Simulation summary

NaMo3S3 (P63/m) / SevenNet-0+D3(BJ) (machine-learned potential) / polycrystalline shear modulus in the Voigt-Reuss-Hill approximation: 18.97 GPa / isotropic Young's modulus in the Voigt–Reuss–Hill (VRH) scheme: 50.17 GPa / C11: 58.79 GPa / C12: 38.87 GPa / C13: 17.88 GPa / C33: 183.5 GPa
CuPt (P4/mmm) / MACE-MPA-0 (machine-learned potential) / polycrystalline shear modulus in the Voigt-Reuss-Hill approximation: 62.64 GPa / isotropic Young's modulus in the Voigt–Reuss–Hill (VRH) scheme: 167.5 GPa / ν_VRH: 0.337 / polycrystalline longitudinal sound velocity: 4.054 km s⁻¹ / polycrystalline transverse sound velocity: 2.010 km s⁻¹ / elastic Debye temperature θD: 279.7 K; vs lab value: CuPt (R-3m): Debye temperature = 313.6 K (calorimetric, specific heat below 30 K)
Bi3SbSeTe5 (Cm) / MACE-MPA-0+D3(BJ) (machine-learned potential) / polycrystalline shear modulus in the Voigt-Reuss-Hill approximation: 16.42 GPa / isotropic Young's modulus in the Voigt–Reuss–Hill (VRH) scheme: 42.58 GPa / ν_VRH: 0.296
Te5Se3 (Pm-3m) / PET-OMAD-S (machine-learned potential) / polycrystalline shear modulus in the Voigt-Reuss-Hill approximation: 15.29 GPa / isotropic Young's modulus in the Voigt–Reuss–Hill (VRH) scheme: 42.76 GPa / C11: 122.2 GPa / C12: 43.71 GPa / C44: 7.14 GPa / highest phonon frequency at q = 0 for the cell used in the calculation: 172.0 cm^-1
alpha-tin / GFN1-xTB (tight binding) / polycrystalline shear modulus in the Voigt-Reuss-Hill approximation: 17.58 GPa / isotropic Young's modulus in the Voigt–Reuss–Hill (VRH) scheme: 47.97 GPa / C11: 74.61 GPa / C12: 50.91 GPa / C44: 22.91 GPa; vs lab value: C11 = 69.1 GPa (α (diamond cubic)), C12 = 29.3 GPa (gray tin, 300 K), C44 = 36.2 GPa (semiconducting form); Sn (I41/amd): shear modulus = 20 GPa; Sn (β, I41/amd): Young's modulus = 50 GPa (298 K)
Ca2PbF6 (P-3m1) / SevenNet-0 (machine-learned potential) / polycrystalline shear modulus in the Voigt-Reuss-Hill approximation: 28.60 GPa / isotropic Young's modulus in the Voigt–Reuss–Hill (VRH) scheme: 75.57 GPa / C11: 100.9 GPa / C12: 51.70 GPa / C13: 55.13 GPa / C33: 109.5 GPa
ZnCuCo4S8 (F-43m) / PET-OMat-S (machine-learned potential) / polycrystalline shear modulus in the Voigt-Reuss-Hill approximation: 38.11 GPa / isotropic Young's modulus in the Voigt–Reuss–Hill (VRH) scheme: 101.6 GPa / highest phonon frequency at q = 0 for the cell used in the calculation: 391.3 cm^-1 / excess enthalpy over a mechanical mixture of I41/amd CuCo2S4 and I41/amd ZnCo2S4: -0.105 meV/atom / ν_VRH: 0.333 / polycrystalline longitudinal sound velocity: 5.677 km s⁻¹
BaSr2Co3O6 (C2) / rigid-ion Morse (force field) / polycrystalline shear modulus in the Voigt-Reuss-Hill approximation: 24.55 GPa / isotropic Young's modulus in the Voigt–Reuss–Hill (VRH) scheme: 66.06 GPa / highest phonon frequency at q = 0 for the cell used in the calculation: 663.0 cm^-1 / excess enthalpy over a mechanical mixture of P3121 BaCoO2 and P3121 SrCoO2: -0.519 meV/atom / ν_VRH: 0.346 / polycrystalline longitudinal sound velocity: 4.543 km s⁻¹
ordered CdSe0.25S0.75 (P-43m) / PBE+D3 / polycrystalline shear modulus in the Voigt-Reuss-Hill approximation: 15.19 GPa / isotropic Young's modulus in the Voigt–Reuss–Hill (VRH) scheme: 41.87 GPa / excess enthalpy over a mechanical mixture of F-43m CdSe and F-43m CdS: 4.719 meV/atom / ν_VRH: 0.378 / polycrystalline longitudinal sound velocity: 3.955 km s⁻¹ / polycrystalline transverse sound velocity: 1.752 km s⁻¹
ordered Sc0.8In0.2N (I4/m) / PET-OMat-S (machine-learned potential) / polycrystalline shear modulus in the Voigt-Reuss-Hill approximation: 129.2 GPa / isotropic Young's modulus in the Voigt–Reuss–Hill (VRH) scheme: 314.0 GPa / C11: 341.3 GPa / C12: 100.3 GPa / C13: 109.1 GPa / C33: 331.5 GPa
ordered InAl0.75Ga0.25O3 (R3) / DFT-PBE / polycrystalline shear modulus in the Voigt-Reuss-Hill approximation: 86.42 GPa / isotropic Young's modulus in the Voigt–Reuss–Hill (VRH) scheme: 220.9 GPa / highest phonon frequency at q = 0 for the cell used in the calculation: 652.8 cm^-1 / ν_VRH: 0.278 / polycrystalline longitudinal sound velocity: 6.746 km s⁻¹ / polycrystalline transverse sound velocity: 3.740 km s⁻¹
LiGaTaS4 (Imma) / MACE-MPA-0 (machine-learned potential) / polycrystalline shear modulus in the Voigt-Reuss-Hill approximation: 20.54 GPa / isotropic Young's modulus in the Voigt–Reuss–Hill (VRH) scheme: 54.34 GPa / highest phonon frequency at q = 0 for the cell used in the calculation: 358.7 cm^-1
ordered Al0.5Ga0.5Sb0.25As0.75 (Cmm2) / PET-OMat-S (machine-learned potential) / polycrystalline shear modulus in the Voigt-Reuss-Hill approximation: 36.31 GPa / isotropic Young's modulus in the Voigt–Reuss–Hill (VRH) scheme: 89.96 GPa / highest phonon frequency at q = 0 for the cell used in the calculation: 346.2 cm^-1 / excess enthalpy over a mechanical mixture of P-43m Al4SbAs3 and P-43m Ga4SbAs3: 0.657 meV/atom / ν_VRH: 0.239 / estimated Vickers hardness (empirical correlation): 5.483 GPa
HfSn2SiO8 (C2) / MACE-MPA-0 (machine-learned potential) / polycrystalline shear modulus in the Voigt-Reuss-Hill approximation: 11.14 GPa / isotropic Young's modulus in the Voigt–Reuss–Hill (VRH) scheme: 28.01 GPa / highest phonon frequency at q = 0 for the cell used in the calculation: 939.6 cm^-1 / excess enthalpy over a mechanical mixture of C2 HfSi3O8 and C2 HfSn3O8: 15.04 meV/atom
A15 Mo3Pt (Pm-3n) / EAM (force field) / polycrystalline shear modulus in the Voigt-Reuss-Hill approximation: 106.0 GPa / isotropic Young's modulus in the Voigt–Reuss–Hill (VRH) scheme: 279.9 GPa / C11: 441.7 GPa / C12: 169.4 GPa / C44: 89.58 GPa / ν_VRH: 0.321
ordered InSe0.75S0.25 (Cm) / PET-MAD-S 1.6+D3(BJ) (machine-learned potential) / polycrystalline shear modulus in the Voigt-Reuss-Hill approximation: 16.10 GPa / isotropic Young's modulus in the Voigt–Reuss–Hill (VRH) scheme: 41.02 GPa / ν_VRH: 0.274
Mg6SiGe2 (Immm) / MACE-MPA-0+D3(BJ) (machine-learned potential) / polycrystalline shear modulus in the Voigt-Reuss-Hill approximation: 36.84 GPa / isotropic Young's modulus in the Voigt–Reuss–Hill (VRH) scheme: 91.35 GPa / ν_VRH: 0.240 / polycrystalline longitudinal sound velocity: 6.142 km s⁻¹ / polycrystalline transverse sound velocity: 3.594 km s⁻¹ / elastic Debye temperature θD: 432.5 K
ordered Ba0.5Sr0.5ZrO3 (Cmcm) / MACE-MPA-0+D3(BJ) (machine-learned potential) / polycrystalline shear modulus in the Voigt-Reuss-Hill approximation: 78.96 GPa / isotropic Young's modulus in the Voigt–Reuss–Hill (VRH) scheme: 201.6 GPa / highest phonon frequency at q = 0 for the cell used in the calculation: 760.5 cm^-1 / ν_VRH: 0.277 / polycrystalline longitudinal sound velocity: 6.698 km s⁻¹ / polycrystalline transverse sound velocity: 3.721 km s⁻¹
Hf2Zr2CN3 (R3m) / PET-OMat-S (machine-learned potential) / polycrystalline shear modulus in the Voigt-Reuss-Hill approximation: 144.4 GPa / isotropic Young's modulus in the Voigt–Reuss–Hill (VRH) scheme: 359.8 GPa / C11: 425.2 GPa / C12: 134.9 GPa / C13: 151.6 GPa / C33: 393.9 GPa
wurtzite cadmium sulphide / Stillinger-Weber (force field) / polycrystalline shear modulus in the Voigt-Reuss-Hill approximation: 41.73 GPa / isotropic Young's modulus in the Voigt–Reuss–Hill (VRH) scheme: 102.0 GPa / C11: 118.8 GPa / C12: 34.39 GPa / C13: 30.02 GPa / C33: 123.2 GPa; vs lab value: shear modulus = 15 GPa (hexagonal, polycrystal, 293 K), Young's modulus = 45 GPa, C11 = 90.7 GPa, C12 = 53.2 GPa, C13 = 47.9 GPa (hexagonal, single crystal, 293 K, ultrasonic), C33 = 94.4 GPa (greenockite, single crystal, 298 K)
ordered Al0.5Ga0.5P0.5Sb0.5 (Pm) / DFT-PBE / polycrystalline shear modulus in the Voigt-Reuss-Hill approximation: 33.64 GPa / isotropic Young's modulus in the Voigt–Reuss–Hill (VRH) scheme: 84.59 GPa / ν_VRH: 0.257 / estimated Vickers hardness (empirical correlation): 5.080 GPa / polycrystalline longitudinal sound velocity: 5.015 km s⁻¹ / polycrystalline transverse sound velocity: 2.867 km s⁻¹
SnGeSb4Se8 (Cm) / PET-OMat-S+D3(BJ) (machine-learned potential) / polycrystalline shear modulus in the Voigt-Reuss-Hill approximation: 17.13 GPa / isotropic Young's modulus in the Voigt–Reuss–Hill (VRH) scheme: 45.05 GPa
AuGaTe2 (P3m1) / PET-MAD-S 1.6 (machine-learned potential) / polycrystalline shear modulus in the Voigt-Reuss-Hill approximation: 13.16 GPa / isotropic Young's modulus in the Voigt–Reuss–Hill (VRH) scheme: 36.31 GPa / C11: 72.95 GPa / C12: 49.48 GPa / C13: 30.69 GPa / C33: 86.58 GPa
Fe2SeTe (P-6m2) / PET-OMat-S (machine-learned potential) / polycrystalline shear modulus in the Voigt-Reuss-Hill approximation: 16.38 GPa / isotropic Young's modulus in the Voigt–Reuss–Hill (VRH) scheme: 45.04 GPa / C11: 111.1 GPa / C12: 76.37 GPa / C13: 40.07 GPa / C33: 59.29 GPa
SiGe5C4 (Cm) / PET-OMAD-S (machine-learned potential) / polycrystalline shear modulus in the Voigt-Reuss-Hill approximation: 60.47 GPa / isotropic Young's modulus in the Voigt–Reuss–Hill (VRH) scheme: 155.0 GPa / highest phonon frequency at q = 0 for the cell used in the calculation: 1010 cm^-1
In3GaTeSe3 (Cm) / PET-OMAD-S+D3(BJ) (machine-learned potential) / polycrystalline shear modulus in the Voigt-Reuss-Hill approximation: 17.42 GPa / isotropic Young's modulus in the Voigt–Reuss–Hill (VRH) scheme: 44.60 GPa
ordered Sn0.5Ge0.5O2 (P21/c) / MACE-MPA-0 (machine-learned potential) / polycrystalline shear modulus in the Voigt-Reuss-Hill approximation: 109.0 GPa / isotropic Young's modulus in the Voigt–Reuss–Hill (VRH) scheme: 280.7 GPa / ν_VRH: 0.287 / polycrystalline longitudinal sound velocity: 7.253 km s⁻¹ / polycrystalline transverse sound velocity: 3.964 km s⁻¹ / elastic Debye temperature θD: 607.2 K
MoSi3C4 (P3m1) / PET-OMat-S (machine-learned potential) / polycrystalline shear modulus in the Voigt-Reuss-Hill approximation: 113.3 GPa / isotropic Young's modulus in the Voigt–Reuss–Hill (VRH) scheme: 287.1 GPa / C11: 382.6 GPa / C12: 133.0 GPa / C13: 89.13 GPa / C33: 457.0 GPa
fcc strontium / r²SCAN+D3(BJ) (remark: doubtful: differences from other cells or methods may come from unequal k-meshes, smearings or other settings) / polycrystalline shear modulus in the Voigt-Reuss-Hill approximation: 6.19 GPa / isotropic Young's modulus in the Voigt–Reuss–Hill (VRH) scheme: 15.95 GPa / C11: 15.86 GPa / C12: 10.86 GPa / C44: 11.18 GPa; vs lab value: shear modulus = 6.03 GPa, Young's modulus = 15.7 GPa (α (A1), 298 K), C11 = 14.7 GPa (single crystal, 298 K), C12 = 12.04 GPa (from measured phonon spectra), C44 = 9.9 GPa (from measured phonon spectra)
SnSiGeO6 (P1) / rigid-ion Morse (force field) / polycrystalline shear modulus in the Voigt-Reuss-Hill approximation: 13.04 GPa / isotropic Young's modulus in the Voigt–Reuss–Hill (VRH) scheme: 29.43 GPa / highest phonon frequency at q = 0 for the cell used in the calculation: 1003 cm^-1 / excess enthalpy over a mechanical mixture of C2 SnSi2O6 and C2 SnGe2O6: 4.650 meV/atom / ν_VRH: 0.128 / polycrystalline longitudinal sound velocity: 2.917 km s⁻¹
CuAu-ordered InGaSb2 (P-4m2) / PBE+D3(BJ) (remark: doubtful: the k-mesh, or the interpolation on it, may be too coarse) / polycrystalline shear modulus in the Voigt-Reuss-Hill approximation: 18.91 GPa / isotropic Young's modulus in the Voigt–Reuss–Hill (VRH) scheme: 49.75 GPa / ν_VRH: 0.315 / polycrystalline longitudinal sound velocity: 3.574 km s⁻¹ / polycrystalline transverse sound velocity: 1.857 km s⁻¹ / elastic Debye temperature θD: 194.1 K
Si3Ge2Sn (P3m1) / GFN1-xTB (tight binding) / polycrystalline shear modulus in the Voigt-Reuss-Hill approximation: 30.26 GPa / isotropic Young's modulus in the Voigt–Reuss–Hill (VRH) scheme: 79.57 GPa / C11: 113.3 GPa / C12: 50.65 GPa / C13: 45.09 GPa / C33: 137.4 GPa